{"formula": "Cd1 S1 Se1 Zn1(010) surface", "sg": "#26", "case": "21.1 Å thin film", "xc": "r²SCAN", "computed band-gap energy [eV]": 1.74, "measured": "Cd0.5Zn0.5S0.5Se0.5 (wurtzite, P63mc): band gap 2.45 eV (film, 300 K, optical transmission)"}
{"formula": "Pb2 S1 Se1", "sg": "#166", "xc": "MS2", "computed band-gap energy [eV]": 0.49, "measured": "PbS0.5Se0.5 (alloy, Fm-3m): band gap 0.33 eV (300 K)"}
{"formula": "Cd2TeSe", "sg": "Cm", "xc": "HSE06@PBE", "computed band-gap energy [eV]": 1.16}
{"formula": "TaNbW2S7O", "sg": "Cm", "xc": "GGA-PBE", "computed band-gap energy [eV]": 0.00}
{"formula": "C2 Nb1 Ta1(11-20) surface", "sg": "#166", "case": "7.8 Å thin film", "xc": "DFT-LDA", "computed band-gap energy [eV]": 0.00}
{"formula": "monoclinic InGaO3", "sg": "C2/m", "case": "(100) surface, 12.7 Å film", "xc": "HSE06@PBE", "remark": "doubtful: differences from other cells or methods may come from unequal k-meshes, smearings or other settings", "computed band-gap energy [eV]": 3.39, "measured": "bulk InGaO3 (β-Ga2O3 type, C2/m): band gap 3.3 eV (approximate)"}
{"formula": "θ-Al2O3", "sg": "C2/m", "case": "(110) surface, 8.6 Å film", "xc": "r²SCAN", "computed band-gap energy [eV]": 3.84, "measured": "bulk Al2O3 (θ, C2/m): band gap 7.4 eV"}
{"formula": "Ba2ZrHfO6", "sg": "P4/mmm", "xc": "revTPSS", "computed band-gap energy [eV]": 3.30}
{"formula": "silicon nitride", "case": "(0001)-oriented film, ~7 Å thick, outermost N replaced by Sb", "xc": "GGA-PBEsol", "computed band-gap energy [eV]": 1.49}
{"formula": "rhombohedral bismuth selenide", "sg": "#166", "case": "2D slab, number of layers: 2", "xc": "HSE06@PBE", "computed band-gap energy [eV]": 0.85, "measured": "Bi2Se3 (tetradymite-type layered, R-3m): optical gap 0.58 eV (few layers, film, 4 layers, optical absorption)"}
{"formula": "wurtzite copper(I) chloride(11-20) surface", "case": "9.3 Å thin film", "xc": "PBE+D3(BJ)", "computed band-gap energy [eV]": 1.34, "measured": "bulk CuCl (zincblende, F-43m): band gap 3.4 eV"}
{"formula": "SnGe5N8", "sg": "Pm", "xc": "HSE06@PBE", "computed band-gap energy [eV]": 2.98}
{"formula": "Cd3 S1 Te2", "sg": "#8", "xc": "DFT-LDA", "remark": "doubtful: the gap is so narrow that the bands may be crossed or inverted", "computed band-gap energy [eV]": 0.05}
{"formula": "B20 RuGe(001) surface", "case": "9.7 Å thin film", "xc": "HSE", "computed band-gap energy [eV]": 0.00, "measured": "bulk RuGe (B20 cubic, P213): band gap 0.15 eV (ceramic, electrical resistivity)"}
{"formula": "calcium fluoride", "case": "(010)-oriented film, film thickness ~8 Å", "xc": "GGA-PBE", "computed band-gap energy [eV]": 5.68}
{"formula": "Ba1 Ca3 O12 Zr4", "sg": "#111", "xc": "rSCAN", "computed band-gap energy [eV]": 4.33}
{"formula": "anatase-type zirconia(110) surface", "sg": "#141", "case": "7.1 Å thin film", "xc": "HSE06@PBE", "computed band-gap energy [eV]": 5.22, "measured": "bulk ZrO2 (P21/c): band gap 5.5 eV"}
{"formula": "Ge3 S4 Sn1", "sg": "#6", "xc": "DFT-LDA", "computed band-gap energy [eV]": 0.87, "measured": "Ge0.75Sn0.25S (Pnma): band gap 1.4 eV (nanostructure, diffuse reflectance)"}
{"formula": "Si3C5", "sg": "Cm", "case": "sheet, 2 layers", "xc": "rev-vdW-DF2", "computed band-gap energy [eV]": 0.65}
{"formula": "Mg1 O2 Pb1(100) surface", "sg": "#129", "case": "8.0 Å thin film", "xc": "HSE06@PBE", "computed band-gap energy [eV]": 2.81}
{"formula": "Ge1 P2 Si1", "sg": "#8", "case": "2D slab, number of layers: 2", "xc": "PBE+D3(BJ)", "computed band-gap energy [eV]": 0.64}
{"formula": "Mo1 Se4 Ta1", "case": "2D slab", "xc": "r2SCAN+rVV10", "computed band-gap energy [eV]": 0.00}
{"formula": "CsCNO", "sg": "Pnma", "case": "(100) surface, 7.8 Å film", "xc": "GGA-PBE", "computed band-gap energy [eV]": 4.86}
{"formula": "beta-NaFeO2-type zinc germanium nitride(100) surface", "case": "11.0 Å thin film", "xc": "PBE+D3", "computed band-gap energy [eV]": 1.11, "measured": "bulk ZnGeN2 (orthorhombic, Pna21): band gap 3.3 eV (direct)"}
{"formula": "Cd1 Hg1 S2(11-20) surface", "sg": "#160", "case": "6.3 Å thin film", "xc": "HSE", "computed band-gap energy [eV]": 2.17}
{"formula": "magnesium phosphide(11-20) surface", "sg": "#164", "case": "10.3 Å thin film", "xc": "r²SCAN", "computed band-gap energy [eV]": 1.31, "measured": "bulk Mg3P2 (Ia-3): band gap 1.6 eV (approximate value)"}
{"formula": "NaCl-type tin selenide(110) surface", "case": "4.2 Å thin film", "xc": "GGA-PBE", "computed band-gap energy [eV]": 1.17, "measured": "bulk SnSe (orthorhombic GeS type, Pnma): band gap 0.9 eV"}
{"formula": "zinc-blende GaP", "sg": "F-43m", "case": "(110) surface, 11.5 Å film", "xc": "HSE06@PBE", "computed band-gap energy [eV]": 1.80, "measured": "bulk GaP (F-43m): band gap 2.26 eV (300 K)"}
{"formula": "cubic palladium disulfide", "xc": "GGA-PBEsol", "computed band-gap energy [eV]": 0.00, "measured": "PdS2 (Pbca): band gap 0.7 eV"}
{"formula": "Al2In2PAs3", "sg": "Pmm2", "xc": "r2SCAN+D3(BJ)", "computed band-gap energy [eV]": 1.17}
{"formula": "C5 Ta4 V1(010) surface", "sg": "#71", "case": "4.4 Å thin film", "xc": "GGA-PBE", "computed band-gap energy [eV]": 0.00}
{"formula": "Hf5 Te4(001) surface", "sg": "#87", "case": "5.7 Å thin film", "xc": "GGA-PBE", "computed band-gap energy [eV]": 0.00}